Computed values

Q: What does GGA-PBEsol give for Se$_{\mathrm{Cl}}$ in Na$_3$CrCl$_6$ [P$\bar{3}$1c, trigonal] (1-in-24 replacement)?
A: The substitutional energy is 2.63 eV.

Q: What does TM give for the BaMgAg (001) surface [Pnma, orthorhombic] (film thickness 17.9 Å)?
A: The work function is 2.31 eV.

Task: estimate the GGA-PBEsol result for neutral V$_{\mathrm{Au}}$ in Ca$_2$Ir$_3$AuGe$_4$ [P$\bar{4}$m2, tetragonal] (relative to the pure elements, supercell of 40 atoms).
Answer: formation enthalpy 0.13 eV

Task: estimate the LDA result for the Al$_4$P$_3$As (11$\bar{2}$0) surface [P3m1, trigonal] (film thickness 7.8 Å).
Answer: VBM depth below vacuum 5.92 eV

Task: estimate the HISS result for the Mg$_2$Ag$_2$In (100) surface [P4/mbm, tetragonal] (film thickness 7.5 Å) (remark: doubtful).
Answer: electronic DOS in a window of about ±0.2 eV centered on the Fermi energy 0.352 states/eV per atom

Task: estimate the MS1 result for ZrPdSi [P$\bar{6}$2m, hexagonal] (remark: doubtful: it includes the strain energy of another functional's geometry).
Answer: formation energy -0.98 eV atom⁻¹

Q: What does RS-DDH give for Au substituting for Cd in Cd2SnSe4 [I-42m] (1 in 10) (remark: doubtful)?
A: The calculated max. energy gap near E$_F$ is 0.922 eV.

Q: What does HSE06+BSE give for a sheet of Pb2GeBr6 [P-31m] (1 layer)?
A: The exciton binding energy (lowest direct state) is 1.042 eV and the lowest optically allowed excitonic transition energy is 2.965 eV.

Task: estimate the r²SCAN result for neutral V$_{\mathrm{Ge}}$ (next to 1 Ni, 3 Pt and 6 Ti) in Ti$_4$Pt$_3$NiGe$_4$ [Amm2, orthorhombic] (relative to the pure elements, supercell of 24 atoms).
Answer: formation enthalpy 4.15 eV

Task: estimate the HSE result for NaScBi$_2$O$_6$ [R3, rhombohedral].
Answer: calculated max. energy gap near E$_F$ 1.923 eV and calculated HOMO-LUMO energy gap ΔE$_{HL}$ 1.923 eV

Task: estimate the r2SCAN+SOC result for La$_2$Pd$_4$GeAs$_3$ [C222, orthorhombic].
Answer: electronic DOS in a window of about ±0.4 eV centered on the Fermi energy 0.410 states/eV per atom

Task: estimate the HSE result for Mo$_{\mathrm{Zr}}$ (site 1 of 4) in Zr$_5$Ti$_3$N$_8$ [Cmm2, orthorhombic] (1-in-10 replacement).
Answer: substitutional energy 2.94 eV

Q: What does HISS give for the (110) surface of Y4Ag3Zn [P4/mmm] (10.1 Å film) (remark: doubtful: it includes the strain energy of another functional's geometry)?
A: The surface energy is 1.11 J/m².

Task: estimate the PET-OMat-S (machine-learned potential) result for Si$_{\mathrm{Ge}}$ (site 2 of 5) in Sn$_2$Ge$_5$ [P$\bar{1}$, triclinic] (1-in-20 replacement).
Answer: substitutional energy 0.15 eV

Task: estimate the GGA-PBEsol result for a neutral Bi vacancy in rhombohedral NaSc₂BiO₆ [R3, #146] (40-atom cell).
Answer: total spin moment m$_s$ of the cell 5 μB and largest atomic spin magnetic moment 0.588 μB

Q: What does MS-B86bl give for Zr$_3$NbC$_4$ [Cmmm, orthorhombic]?
A: The electronic DOS in a window of about ±0.4 eV centered on the Fermi energy is 0.242 states/eV per atom.

Task: estimate the SCAN+rVV10 result for NaRuBi$_2$O$_6$ [R3, rhombohedral].
Answer: electronic DOS in a window of about ±0.4 eV centered on the Fermi energy 0.484 states/eV per atom

Task: estimate the HSE result for Sn$_{\mathrm{Nb}}$ in ilmenite-type lithium niobate (1-in-8 replacement).
Answer: calculated max. energy gap near E$_F$ 4.459 eV, calculated HOMO-LUMO energy gap ΔE$_{HL}$ 0.370 eV, total spin moment m$_s$ of the cell 1 μB and largest atomic spin magnetic moment 0.245 μB
In the lab, undoped LiNbO3 (R3c) shows a band gap of 3.88 eV (UV absorption edge).

Task: estimate the BEEF-vdW result for a (010) film of LaRu2B2 (about 9 Å thick).
Answer: work function 4.18 eV

Q: What does r²SCAN give for O substituting for N (next to 2 Ti and 4 Zr) in Zr3TiN4 [C2/m] (25% O)?
A: The cell length a is 10.59 angstrom, the unit cell dimension b is 3.209 angstrom, the unit-cell edge length c is 5.527 angstrom, the average distance from the dopant site to its 6 nearest neighbors is 2.345 angstrom and the relative change in mean atomic volume is 0.630 %.

Task: estimate the HSE result for Sb$_{\mathrm{Ge}}$ (4-fold site) in Ba$_2$AuIn$_4$Ge$_3$ [C222, orthorhombic] (1-in-9 replacement).
Answer: substitutional energy -0.20 eV

Q: What does GGA-PBEsol give for Pd$_5$Au$_4$Ag$_2$ [P$\bar{1}$, triclinic]?
A: The electronic DOS in a window of about ±0.4 eV centered on the Fermi energy is 0.701 states/eV per atom.

Q: What does r2SCAN+SOC give for Ti$_5$In$_3$ [P6$_3$/mcm, hexagonal]?
A: The electronic DOS in a window of about ±0.4 eV centered on the Fermi energy is 1.081 states/eV per atom.

Task: estimate the HSE result for the iridium (10$\bar{1}$1) surface [R$\bar{3}$m, rhombohedral] (film thickness 11.7 Å) (remark: doubtful: it includes the strain energy of another functional's geometry).
Answer: surface energy 2.71 J/m²

Q: What does rVV10 give for W$_3$S$_4$Te$_2$ [Cm, monoclinic] (remark: doubtful: the k-points may have missed a band edge, or a crossing of bands)?
A: The calculated max. energy gap near E$_F$ is 0.790 eV and the calculated HOMO-LUMO energy gap ΔE$_{HL}$ is 0.790 eV.

Q: What does GGA-PBEsol give for Pd$_5$Au$_2$Sb [I4/mmm, tetragonal]?
A: The calculated bandgap is 0.00 eV.

Q: What does MACE-MPA-0 (machine-learned potential) give for MgAsTe$_2$Br [C2/m, monoclinic]?
A: The formation energy is -0.62 eV atom⁻¹.

Q: What does r²SCAN give for the Cs$_3$IrF$_6$ (010) surface [C2/m, monoclinic] (film thickness 9.6 Å)?
A: The conduction band minimum below the vacuum level is 1.29 eV.

Task: estimate the SevenNet-0 (machine-learned potential) result for neutral V$_{\mathrm{Cu}}$ (14-fold site) in Mg$_5$RhCu$_4$ [P4/mmm, tetragonal] (relative to the pure elements, supercell of 40 atoms).
Answer: formation enthalpy 0.38 eV

Q: What does GGA-PBEsol give for Lu$_{\mathrm{Sc}}$ (14-fold site) in Mg$_5$Sc$_3$ [Cmmm, orthorhombic] (1-in-12 replacement)?
A: The substitutional energy is 0.07 eV.

Q: What does r²SCAN give for Si$_{\mathrm{Al}}$ in Zn$_7$Al [Fm$\bar{3}$m, cubic] (1-in-4 replacement)?
A: The cell length a is 7.754 angstrom, the average distance from the dopant site to its 12 nearest neighbors is 2.733 angstrom and the relative change in mean atomic volume is -0.315 %.

Q: What does TM give for the Ge$_2$Bi$_2$Se$_5$ (010) surface [Cm, monoclinic] (film thickness 11.5 Å) (remark: doubtful: it includes the strain energy of another functional's geometry)?
A: The surface energy is 0.19 J/m².